Computed values

GGA-PBEsol gives tetragonal CuIn$_{2}$ intermetallic (P4/nmm) (remark: doubtful) a density of states within about 0.2 eV of the Fermi level of 0.368 states/eV per atom.
r²SCAN predicts that tetragonal Cd$_{2}$BaP$_{2}$ (cadmium barium phosphide) (I4/mmm) has a calculated smallest direct gap of 0.724 eV. When Cd2BaP2 (P-3m1) is measured, the band gap is 1.51 eV (extrapolated with Varshni's formula, for 0 K, by photoluminescence).
LDA gives ZrSi2-type hafnium disilicide a volume of 15.5 Å³/atom. Experiment gives HfSi2 (Cmcm) a volume of 16.23 Å³/atom (diffraction).
PET-MAD-S 1.6 (machine-learned potential) predicts that tetragonal Nb$_{4}$Mn intermetallic (I4/m) ((001) biaxial strain, ε = +2%) (remark: without LO-TO splitting) has a top optical phonon of 236 cm-1.
PET-MAD-S 1.6 (machine-learned potential) gives monoclinic Sc$_{4}$SbTe$_{4}$ (C2/m) ([001] axis strained uniaxially by -3%) a volume of 27.7 Å³/atom.
r²SCAN gives monoclinic germanium dioxide (C2) a lattice constant a of 5.175 Å, a lattice constant b of 8.783 Å, a lattice constant c of 8.564 Å, a density of 3.577 g/cm³, a mean distance to the nearest neighbour of 1.741 Å and a β of the conventional cell of 93.31 °. In experiments on GeO2 (tetragonal, P42/mnm), the density is 6.24 g/cm³.
HSE gives MoPt2-type VNi$_{2}$ ((010) biaxial strain, ε = +1.6%) a volume of 11.1 Å³/atom. Measurements on unstrained VNi2 (Immm) find a volume of 11.57 Å³/atom (diffraction).
MS-B86bl gives cubic tetranickel nitride (Pm$\bar{3}$m) (+2.4% biaxial strain in (001), no Poisson relaxation) an energy relative to the unstrained cell of 14.82 meV/atom and a mean in-plane stress, positive in tension of 10.08 GPa.
MACE-MPA-0 (machine-learned potential) gives orthorhombic Ti$_{3}$NiPd$_{2}$Ge$_{3}$ (titanium nickel palladium germanide) (Amm2) ([100] axis strained uniaxially by +1.5%) an energy relative to the unstrained cell of 1.223 meV/atom and a uniaxial stress, positive in tension of 1.759 GPa.
PBEsol+SOC gives Na2MoBr6 (R-3) (-4.5% uniaxial strain along [11-20], other dimensions held) a calculated band gap of 0.00 eV.
GFN1-xTB (tight binding) gives C3GeSi6 (R3m) (remark: without LO-TO splitting) a top optical phonon of 709 cm-1.
optB88-vdW gives tetragonal zinc titanium nitride (I$\bar{4}$2d) a hole mass (harmonic mean over directions) of 0.954 m_e.
LDA predicts that hexagonal tungsten (P6/mmm) (remark: without LO-TO splitting) has a top optical phonon of 179 cm-1.
BLYP predicts that GeSi3O8 (P2/m) has a volume of 8.8 Å³/atom.
r2SCAN+rVV10 gives monoclinic BaSrCa$_{2}$S$_{8}$ (barium strontium calcium sulfide) (P2) a volume of 25.3 Å³/atom.
GGA-PBEsol predicts that Ca2CdTe2S (Immm) has a bulk modulus of 47 GPa.
r²SCAN predicts that monoclinic CsRbAu$_{2}$Te$_{2}$Se$_{4}$ (C2) (remark: without LO-TO splitting) has a top optical phonon of 231 cm-1.
HSE06+BSE gives monoclinic AlBN$_{2}$ (Cm) a binding energy of the lowest direct exciton of 0.404 eV, an energy of the lowest bright exciton of 4.409 eV and a refractive index at 589 nm with excitons of 2.327.
SCAN+rVV10 predicts that orthorhombic KLi$_{2}$F$_{3}$ (potassium lithium fluoride) (Immm) ((010) biaxial strain, ε = -0.8%) has a calculated band gap of 8.04 eV.
GGA-PBEsol gives HgBe3S2Se2 (Pmm2) (+0.8% biaxial strain in the (001) plane) (remark: without LO-TO splitting) a top optical phonon of 586 cm-1.
Stillinger-Weber (force field) gives HgZnSe2 (Pmc21) a volume of 25.3 Å³/atom.
GGA-PBEsol predicts that L12 Ni$_{3}$Fe (+2.4% biaxial strain in (001), no Poisson relaxation) has a lowest optical phonon at the zone centre (negative if imaginary) of 182.8 cm⁻¹.
r²SCAN gives CsGeF3 (P21/m) a density of 3.828 g/cm³, a mean distance to the nearest neighbour of 2.088 Å, a lattice constant a of 5.204 Å, a lattice constant b of 6.005 Å, a lattice constant c of 7.688 Å and a β of the conventional cell of 108.5 °.
MACE-MPA-0 (machine-learned potential) gives trigonal CoCu$_{2}$In$_{2}$ intermetallic (P3m1) (at 16 GPa) a lowest optical phonon at the zone centre (negative if imaginary) of 102.8 cm⁻¹.
GGA-PBEsol gives PbZn3Se2STe (Cm) a static permittivity of 14.9.
HLE17 predicts that orthorhombic RbSi$_{2}$N$_{2}$I$_{3}$ (Pmmn) (remark: doubtful) has a density of states within about 0.4 eV of the Fermi level of 0.235 states/eV per atom.
PET-OMAD-S (machine-learned potential) predicts that cubic Cs$_{2}$SiH$_{6}$ (Fm$\bar{3}$m) (remark: without LO-TO splitting) has a top optical phonon of 1735 cm-1.
optPBE-vdW gives orthorhombic Ga$_{2}$NSb (Pmc2$_{1}$) a calculated band gap of 0.00 eV.
OFR2 gives monoclinic Sr$_{2}$Mg$_{2}$Pt$_{2}$Si$_{3}$Ge (C2) an energy of formation of -0.66 eV/atom.
r2SCAN+D3(BJ)-ATM predicts that tetragonal CuMg$_{2}$AlS$_{4}$ (copper magnesium aluminum sulfide) (I$\bar{4}$2m) has a static permittivity of 7.0.
PBEsol+DMFT predicts that LaRhP (I41md) has a largest lasting moment of a d shell in the paramagnet of 0.078 μB, a largest instantaneous moment of a d shell of 1.181 μB and a mass enhancement of the quasiparticles of 1.063.
r²SCAN gives monoclinic Cd$_{3}$Hg$_{2}$Se$_{4}$Te (Cm) a lattice constant a of 22.91 Å, a lattice constant b of 4.420 Å, a lattice constant c of 6.210 Å, a density of 6.483 g/cm³, a mean distance to the nearest neighbour of 2.675 Å and a β of the conventional cell of 105.7 °.